Computed values

| crystal | space group | case | theory | remark | result | measured |
|---|---|---|---|---|---|---|
| Sn2OF2 | C2/m, No. 12 | holes in the valence band | r2SCAN+SOC | - | Seebeck coefficient α for a doping density of 1e+18/cm³ at 600 K 710 uV/K; Seebeck coefficient α for a doping density of 1e+19/cm³ at 600 K 512 uV/K; Seebeck coefficient α for a doping density of 1e+20/cm³ at 600 K 314 uV/K; Seebeck coefficient α for a doping density of 1e+21/cm³ at 600 K 125 uV/K | - |
| Ni2CaAs2 | I4/mmm, No. 139 | - | DFT-r2SCAN | - | plasma energy ħω_p along a 4.3 eV; plasma frequency ω_p along c 5.7 eV | plasma energy 4.34 eV (single crystal, in the basal plane, 300 K, ab-plane reflectance) |
| Ba3Pb2B3O9Br | C2221, No. 20 | - | DFT-r2SCAN | signs depend on the cell's orientation | clamped-ion electro-optic coefficient r52 -0.35 pm/V; clamped-ion electro-optic coefficient r41 -0.35 pm/V; clamped-ion electro-optic coefficient r63 -0.35 pm/V | - |
| Sr6Ga2RuO12 | C2/m | - | DFT-r2SCAN | - | phonon band centre 287 cm-1; Debye temperature from the mean phonon frequency 551 K; widest gap in the phonon density of states 15 cm-1; zero-point energy 53.4 meV/atom; mass-specific isochoric heat capacity at 298 K 0.455 kJ/(kg K) | - |